- CuV2O6 (copper metavanadate) (P-1): DFT-HSE06 calculated band gap Eg 3.32 eV
- NaBa2VO5 (I4cm): DFT-r2SCAN theoretical density 4.57 g/cm^3, energy relative to competing phases 101 meV per atom, cohesive energy 5.39 eV atom⁻¹
- GeBr (P-3m1): r2SCAN+rVV10 cell volume per atom 29.8 Å³/atom
- Cs2HgPdCl6 (I4/mmm): DFT-HSE06 calculated minimum direct energy gap 2.40 eV
- U3SiN (Pm-3m): DFT-r2SCAN E_form -0.55 eV atom⁻¹
- ordered LuCuSe1.5S0.5 (P21): r2SCAN+D4 cell volume per atom 19.4 Å³/atom
- filled skutterudite LaRu4P12: DFT-PBE E_form -0.71 eV atom⁻¹
- Ba2Ag11Al6 (R-3m), treated as non-magnetic: DFT-r2SCAN theoretical density 7.21 g/cm^3, cohesive energy 3.17 eV atom⁻¹, N(EF) 0.341 per eV per atom
- BaBOF3 (Cc): DFT-PBE cell volume per atom 13.8 Å³/atom; vs experiment: BaBOF3 (Pnma): volume = 14.17 Å³/atom (diffraction)
- CsFeO2 (I-42d): DFT-HSE06 calculated band gap Eg 4.84 eV
- La4LuS4Cl (R-3m), no spin: DFT-r2SCAN E_form -2.24 eV atom⁻¹
- CsCuO2 (Cmcm): DD-r2SCANH with spin-orbit coupling calculated band gap Eg 4.32 eV
- Y2GeS4 (Fd-3m): DFT-r2SCAN cell volume per atom 25.7 Å³/atom
- Cu2V3Cl8 (R-3m): r2SCAN+rVV10 theoretical density 3.54 g/cm^3, energy relative to competing phases 58 meV per atom, cohesive energy 3.98 eV atom⁻¹
- Rb3CuAg2Sb2 (C2/m): DFT-r2SCAN cell volume per atom 33.0 Å³/atom
- CoScF6 (P21/c): r2SCAN+U total magnetic moment per atom 0.00 μB/atom
- ZrRu3B (Pm-3m): DFT-r2SCAN E_form -0.50 eV atom⁻¹
- Li2Zr2CN2 (R-3m): DFT-HSE06 calculated minimum direct energy gap 1.39 eV
- NaMnF3 (Pnma), ion: Na, by: vacancy, directions: 1: a learned potential (on structures that it relaxed and DFT didn't) vacancy-mediated Na migration barrier (MLIP) 0.91 eV
- ScNi4Au (F-43m): DFT-r2SCAN theoretical density 10.23 g/cm^3, energy relative to competing phases -23 meV per atom, cohesive energy 4.72 eV atom⁻¹, N(EF) 0.85 per eV per atom
- ordered Cs0.5K0.5Te (Fm-3m): DFT-PBE max. atomic moment 0.73 μB, μ_0M_s 0.12 T, magnitude of the spin polarization at the Fermi level 18 %, magnetic energy difference ΔE = E_other − EFM (lowest-energy other order) 11 meV per magnetic atom
- SiOS (R-3): DFT-r2SCAN E_form -1.83 eV atom⁻¹
- LaZrPN4 (P21/m): r2SCAN+rVV10 theoretical density 5.80 g/cm^3, energy relative to competing phases 46 meV per atom, cohesive energy 6.23 eV atom⁻¹
- NiTeO4 (P21/c): DFT-r2SCAN E_form -1.12 eV atom⁻¹